DFT results

formula & symmetry & system & functional & remark & result & lab value \\
\hline
Ba$_{2}$WO$_{3}$F$_{4}$ & Cc, #9 & - & GGA-PBEsol & - & calculated band gap 3.73 eV & - \\
Ba$_{2}$Se$_{3}$(110) surface & I4$_{1}$md, #109 & film 6.4 angstroms in thickness & HISS+SOC & - & calculated smallest direct gap 2.305 eV & - \\
NiAu$_{4}$Ag(110) surface & P4/mmm, #123 & film 8.1 angstroms in thickness & EAM (force field) & - & surface energy 1.11 J/m2 & - \\
Zr$_{6}$FeAs$_{2}$ & P-62m, #189 & Pb dopant on an As site, 1 of 6 replaced & GGA-PBEsol & - & density of states within about 0.4 eV of the Fermi level 0.922 states/eV per atom & - \\
Sr$_{2}$In$_{3}$ & C2/m, #12 & Hg dopant on an In site (9-fold site), 1 of 18 replaced & SevenNet-0 (machine-learned potential) & - & substitution energy -0.18 eV & - \\
Na$_{2}$TlBiI$_{6}$ & R3, #146 & neutral Na vacancy (site 2 of 2), 30-atom host supercell & r²SCAN & - & mean outward shift of the defect site's first shell of neighbours 0.008 Å; largest shift of a host atom 0.218 Å & - \\
Mg$_{2}$Cd$_{3}$S$_{5}$(100) surface & I-4m2, #119 & film 8.2 angstroms in thickness & GGA-PBEsol & - & ionization potential 6.18 eV & - \\
Zr$_{4}$Ta$_{2}$C$_{5}$ & C2/m, #12 & S dopant on a C site (site 2 of 3), 1 of 15 replaced & r2SCAN+SOC & doubtful: it includes the strain energy of another functional's geometry & substitution energy -0.09 eV & - \\
NaYSSe(11-20) surface & R3m, #160 & film 4.0 angstroms in thickness & DFT-LDA & - & calculated smallest direct gap 2.891 eV & - \\
SnSSe(001) surface & F-43m, #216 & film 10.6 angstroms in thickness & HISS & - & ionization potential 6.48 eV & - \\
Ba$_{4}$P$_{2}$S & I4$_{1}$/amd, #141 & Se dopant on a P site, 1 of 8 replaced & r²SCAN & - & substitution energy -1.44 eV & - \\
Mo$_{2}$S$_{3}$Te & Pmm2, #25 & Bi dopant on a Mo site (site 4 of 4), 1 of 8 replaced & HLE17 & doubtful & net spin moment of the cell 0.036 μB; largest spin moment on one atom 0.042 μB & - \\
NiAs-type magnesium telluride & - & Ta dopant on a Mg site, 1 of 36 replaced & HSE & doubtful & calculated gap between filled and empty levels 0.528 eV & - \\
Ti$_{13}$Co$_{2}$ & P-1, #2 & neutral Ti vacancy (site 2 of 7), in the titanium-rich limit, using a cell of 30 atoms & r2SCAN+rVV10 & - & formation energy 1.34 eV & - \\
Cd$_{2}$ZnSe$_{3}$(11-20) surface & P3m1, #156 & film 10.5 angstroms in thickness & r²SCAN & - & ionization potential 5.95 eV & - \\
KCu$_{2}$NbSe$_{4}$ & Pm, #6 & Sb dopant on a Se site (next to 1 Cu and 1 Nb), 1 of 16 replaced & GGA-PBEsol & doubtful & net spin moment of the cell 0.250 μB; largest spin moment on one atom 0.048 μB & - \\
ThNiAl(10-10) surface & P-62m, #189 & film 18.0 angstroms in thickness & MGGAC & - & density of states within about 0.2 eV of the Fermi level 0.536 states/eV per atom & - \\
Pt$_{4}$AgCu$_{5}$ & P4/mmm, #123 & - & PET-MAD-S 1.6 (machine-learned potential) & - & shear modulus (Hill average) 61.09 GPa; Young's modulus (Hill average) 163.3 GPa; elastic constant C11 252.5 GPa; elastic constant C12 110.1 GPa; elastic constant C13 147.0 GPa; elastic constant C33 190.6 GPa & - \\
Ag$_{3}$Cu$_{4}$(100) surface & I4/mmm, #139 & film 5.7 angstroms in thickness & r²SCAN & doubtful: the cells may differ in a second way, such as a distortion that only some of them made, so their differences needn't come from the stated change & work function 4.26 eV & - \\
NaCuZrS$_{3}$ & Cmcm, #63 & Cd dopant on a Cu site, 1 of 6 replaced & r²SCAN & - & calculated widest gap near the Fermi level 0.942 eV; calculated gap between filled and empty levels 0.000 eV & undoped NaCuZrS3 (Cmcm): band gap 1.4 eV (powder, diffuse reflectance) \\
AgCu$_{2}$PS$_{4}$ & Pmn2$_{1}$, #31 & Se dopant on a S site (site 1 of 3), 1 of 16 replaced & vdW-DF2 & - & calculated widest gap near the Fermi level 1.310 eV; calculated gap between filled and empty levels 1.310 eV & - \\
Pb6Sn2Se3Te5 & Amm2 & neutral Pb interstitial, 32-atom cell, from the pure elements & r²SCAN & - & formation energy 2.37 eV & - \\
BaN3Cl & P21/m & neutral N-on-Cl antisite, 30-atom cell & HLE16 & - & net spin moment of the cell 1.997 μB; largest spin moment on one atom 1.425 μB & - \\
Hf$_{6}$InN & R-3, #148 & As dopant on a N site, 1 of 4 replaced & DFT-LDA & - & density of states within about 0.4 eV of the Fermi level 0.893 states/eV per atom & - \\
Cs3ReO4 & I-42m & (100) surface, 16.8 Å film & MACE-MPA-0 (machine-learned potential) & - & surface energy 0.25 J/m2 & - \\
Co$_{2}$AlSiGe$_{2}$ & P-4m2, #115 & - & LAK & - & calculated band gap 0.00 eV & - \\
La$_{3}$RhNi$_{2}$Sn$_{3}$(10-10) surface & P-62m, #189 & film 12.8 angstroms in thickness & GGA-PBEsol & - & work function 2.79 eV & - \\
Ba$_{2}$SrCa & P4mm, #99 & - & PET-OMat-S (machine-learned potential) & - & bulk modulus 10 GPa & - \\
La$_{2}$Y$_{2}$AlGa$_{3}$ & P-4m2, #115 & - & revTPSS & doubtful: it includes the strain energy of another functional's geometry & formation energy -0.56 eV/atom & - \\
sodium peroxide(100) surface & Immm, #71 & film 12.5 angstroms in thickness & GGA-PBEsol & - & surface energy 0.64 J/m2 & - \\
W$_{2}$AgCuAl$_{8}$ & P312, #149 & Nb dopant on a W site (next to 9 Al and 3 Cu), 1 of 6 replaced & r2SCAN+SOC & - & density of states within about 0.4 eV of the Fermi level 0.484 states/eV per atom & - \\
IrAu$_{2}$Zn$_{5}$ & I4/mmm, #139 & - & MACE-MPA-0 (machine-learned potential) & - & formation energy -0.20 eV/atom & - \\